AgHoO2 in R-3m (in the NaHoO2 lattice) was studied in r2SCAN, where its total magnetic moment per atom equals 1.00 μB per atom.
Fe2InTi in P4/mmm (parallel spin configuration) was studied in AM05, where its total magnetic moment per atom equals 0.19 μB per atom.
Co3CuTaW in R3m was studied in r2SCAN, where its total magnetic moment per atom equals 1.06 μB per atom.
Within LDA, ClHoS in Pmmn (at 2 GPa) is found to have a total magnetic moment per atom of 1.33 μB per atom.
Within PBEsol+SOC, As2HoIO4 in P4/mmm is found to have a total magnetic moment per atom of 0.48 μB per atom.
RuCo2NiIrAl5 in Amm2 was studied in r2SCAN+rVV10, where its total magnetic moment per atom equals 0.07 μB per atom.
Al3MoRh2 in P4/mmm was studied in r2SCAN, where its total magnetic moment per atom equals 0.11 μB per atom.
HfZrFe4 in P-3m1 was studied in PBEsol, where its total magnetic moment per atom equals 0.92 μB per atom.
cubic BaFeO3 was studied in HSE06, where its total magnetic moment per atom equals 0.80 μB per atom. In the lab, it shows a saturation moment per atom of 0.7 μB (cubic perovskite, powder, in a saturating field, magnetisation).
Within HSE06, CrN4Ti4 in I4/m ((001)-plane biaxial strain: +3.6%, cell clamped out of plane) is found to have a total magnetic moment per atom of 0.30 μB per atom.
C2FeMgO6 in R-3 was studied in PBEsol, where its total magnetic moment per atom equals 0.40 μB per atom.
Fe2Rh8Zn2SnPb3 in I4/mmm (+1.6% uniaxial strain along [001], other dimensions held) was studied in PBEsol, where its total magnetic moment per atom equals 0.49 μB per atom.
Within r2SCAN, Fe3Mn in Pmma (under uniaxial strain of +1.5% in the [100] direction) is found to have a total magnetic moment per atom of 2.91 μB per atom.
Within PBEsol, Co2Cu2Ru3 in C2/m is found to have a total magnetic moment per atom of 0.38 μB per atom.
Within PBEsol, CrNi9Sc2 in P4/mmm is found to have a total magnetic moment per atom of 0.07 μB per atom.
Within PBEsol, Al2IrNi3Ti6 in P3m1 is found to have a total magnetic moment per atom of 0.03 μB per atom.
Within SCAN, MnRh2Sc in P4/mmm is found to have a total magnetic moment per atom of 1.10 μB per atom.
Co2AgCu in P4mm was studied in r2SCAN, where its total magnetic moment per atom equals 0.91 μB per atom.
Heusler MnPd2Sb in Fm-3m was studied in LDA, where its total magnetic moment per atom equals 1.06 μB per atom. In the lab, it shows a saturation moment per atom of 1.1 μB (powder).
Within r2SCAN, Rb3Ni2F9 in P63/mmc is found to have a total magnetic moment per atom of 0.14 μB per atom.
Within LDA, Fe3Si4 in C2/m (alternating spin-up and spin-down (010) planes) is found to have a total magnetic moment per atom of 0.00 μB per atom.
Within rev-vdW-DF2, CrI6Mn2 in C2/m ((001)-plane biaxial strain: +1%, cell clamped out of plane) is found to have a total magnetic moment per atom of 1.55 μB per atom.
Hg2MgMn2Te5 in Imm2 was studied in HSE06, where its total magnetic moment per atom equals 1.00 μB per atom.
Within PBEsol, RbCoO6I in P312 is found to have a total magnetic moment per atom of 0.11 μB per atom.